Computed values

Ni2VGa in Fm-3m by vdW-DF2 → lattice parameter a 5.939 Å [experiment: a = 5.806 Å (diffraction)]
Tb4GaSbS9 in Aea2 by r2SCAN+D3 → lattice parameter a 13.469 Å, b lattice parameter 13.807 Å, lattice constant c 14.031 Å [experiment: a = 13.53, b = 13.85, c = 14.05 Å (293 K, diffraction, on the paper's own axes)]
TaFe2 in P63/mmc by LDA → lattice parameter a 4.660 Å, lattice constant c 7.635 Å [experiment: a = 4.825, c = 7.875 Å (C14)]
hcp Mg in P63/mmc by r2SCAN-L → lattice parameter a 3.133 Å, lattice constant c 5.138 Å [experiment: a = 3.21, c = 5.21 Å (hcp, 298 K)]
TlTaS3 in Pnma by r2SCAN-L → lattice parameter a 9.349 Å, b lattice parameter 3.525 Å, lattice constant c 14.501 Å [experiment: a = 9.228, b = 3.503, c = 14.209 Å (diffraction, on the paper's own axes)]
CsCl-type TmAu in Pm-3m by HSE06 → lattice parameter a 3.537 Å [experiment: a = 3.52 Å (diffraction)]
Ce3Ga3Ge2O10S3 in P-62c by optB86b-vdW → lattice parameter a 10.119 Å, lattice constant c 7.378 Å
RbClO3 in R3m by optB88-vdW → lattice parameter a 6.044 Å, lattice constant c 8.051 Å [experiment: a = 6.089, c = 8.174 Å]
zinc-blende GaSb in F-43m by PBE0 → lattice parameter a 6.131 Å [experiment: a = 6.096 Å (zincblende, 300 K)]
MnIrSn in F-43m by rVV10 → lattice parameter a 6.191 Å [experiment: a = 6.182 Å (diffraction)]
LaSbS2Br2 in P2_1/c by PBE+D3 → lattice parameter a 8.754 Å, b lattice parameter 9.179 Å, lattice constant c 16.893 Å, β 104.67 °
α-Sb5O7I by r2SCAN+D4 → lattice parameter a 6.803 Å, b lattice parameter 12.732 Å, lattice constant c 13.531 Å, β 121.15 °
Fe7C3 in Pnma by PBEsol → lattice parameter a 4.449 Å, b lattice parameter 6.754 Å, lattice constant c 11.561 Å [experiment: a = 4.537, b = 6.892, c = 11.913 Å (diffraction, on the paper's own axes)]
Cs2CdGe3S8 in P212121 by r2SCAN-L → lattice parameter a 7.472 Å, b lattice parameter 12.849 Å, lattice constant c 17.188 Å [experiment: a = 7.419, b = 12.51, c = 17.084 Å (293 K, diffraction, on the paper's own axes)]
LiIn in Fd-3m by r²SCAN → lattice parameter a 6.831 Å [experiment: a = 6.792 Å (Zintl phase)]
naquite (FeSi) by AM05 → lattice parameter a 4.396 Å [experiment: a = 4.49 Å (cubic)]